Experiment gives BaWO4 (I41/a) a formation enthalpy of -1703 kJ/mol (298 K). scheelite-type BaWO4 (space group I41/a) was studied in HSEsol, where its E_form equals -2.7 eV atom⁻¹.

In the lab, SmTe (Fm-3m) shows a = 6.594 Å (cubic). Within RPBE, rock-salt SmTe (space group Fm-3m) (4f electrons in the valence) is found to have a lattice parameter along the a axis of 6.615 angstrom.

In the lab, ZnTe (F-43m) shows a band gap of 2.25 eV (cubic, 300 K). Within PBE0, ZnTe (zinc telluride) (space group F-43m, No. 216) is found to have a computed lowest direct bandgap of 2.77 eV.

Measurements on CeO2 (Fm-3m) find a formation enthalpy of -1088.7 kJ/mol (298 K). ceria (ceric oxide) was studied in rVV10, where its E_form equals -3.7 eV atom⁻¹.

Within G0W0 from HSE06, Rb2In2(Te4O10)(TeO3)2 (space group P-1, No. 2) (single point on the r2SCAN geometry) is found to have a computed energy band gap of 5.5 eV.

Experiment gives Pb5Ge3O11 (P3) a volume of 16.76 Å³/atom (diffraction). Pb5Ge3O11 (PGO) (space group P3, No. 143) was studied in BLYP, where its volume per atom equals 19 Å^3/atom.

chalcopyrite cadmium tin diphosphide (space group I-42d, No. 122) was studied in GGA-PBEsol, where its volume per atom equals 25 Å^3/atom.

Measurements on CaCO3 (Pnma) find a volume of 11.35 Å³/atom (diffraction). Within RPBE, aragonite CaCO3 (space group Pnma) is found to have a volume per atom of 12 Å^3/atom.

Measurements on CsSCN (Pnma) find a volume of 26.31 Å³/atom (diffraction). Within rev-vdW-DF2, CsSCN (space group Pnma) is found to have a volume per atom of 26 Å^3/atom.

Within LAK, Pb2Nb2O3(SeO3)4 (space group C2/c) is found to have an E_form of -1.7 eV atom⁻¹.

Within optB86b-vdW, Heusler Rh2MnGe (space group Fm-3m) is found to have an E_form of -0.4 eV atom⁻¹.

When CdSb (Pbca) is measured, the volume is 28.46 Å³/atom (diffraction). Within GGA-PBE, CdSb (cadmium monoantimonide) (space group Pbca, No. 61) is found to have a volume per atom of 30 Å^3/atom.

OsO4 (osmium tetraoxide) (space group C2/c, No. 15) was studied in LAK, where its lattice parameter along the a axis equals 9.172 angstrom, its cell parameter along the b axis equals 4.371 angstrom, its c-axis length equals 8.377 angstrom and its lattice angle β equals 116.59 °.

Within GGA-PBEsol, CoB (cobalt monoboride) (space group Pnma, No. 62) is found to have a spin magnetic moment of Co of 0.00 μB.

Within revPBE, Ti2AlC MAX phase (space group P63/mmc) (remark: without LO-TO splitting) is found to have a highest phonon wavenumber at q = 0 (without LO–TO splitting) of 632 1/cm.

Within vdW-DF-cx, ZrSiS (zirconium silicon sulfide) (space group P4/nmm, No. 129) (remark: the same as without the splitting, since it is a metal in vdW-DF-cx) is found to have a maximum phonon frequency at Γ with the non-analytical term correction of 355 1/cm.

Measurements on AsI3 (R-3) find a formation enthalpy of -58.2 kJ/mol (D0_5, trigonal, 298 K). AsI3 (arsenous iodide) (space group R-3, No. 148) was studied in r2SCAN, corrected for spin-orbit coupling, where its E_form equals -0.2 eV atom⁻¹.

Within HSEsol, magnetite (triiron tetraoxide) (space group Fd-3m, No. 227) is found to have a computed energy band gap of 0.6 eV.

Within HSE06 hybrid DFT, Co3O4 (cobaltosic oxide) (space group Fd-3m, No. 227) (remark: in its own antiferromagnetic order) is found to have a net magnetization of 0.0 μB/atom.

Within PBE0, GdPt2 (space group Fd-3m) is found to have a spin magnetic moment of Gd of 7.09 μB.

ZrB12 (zirconium dodecaboride) (space group Fm-3m, No. 225) was studied in BEEF-vdW, where its E_form equals -0.2 eV atom⁻¹.

Zr5Sn3 (space group P6_3/mcm, No. 193) was studied in vdW-DF3-opt2, where its volume per atom equals 22 Å^3/atom.

In the lab, CaAl2 (Fd-3m) shows a formation enthalpy of -100 kJ/mol. Within r2SCANh, C15 CaAl2 (space group Fd-3m) is found to have an E_form of -0.4 eV atom⁻¹.

γ-trigermanium tetranitride (space group Fd-3m, No. 227) (single point on the r2SCAN geometry) was studied in an optimally tuned hybrid with spin-orbit coupling, where its computed energy band gap equals 3.5 eV.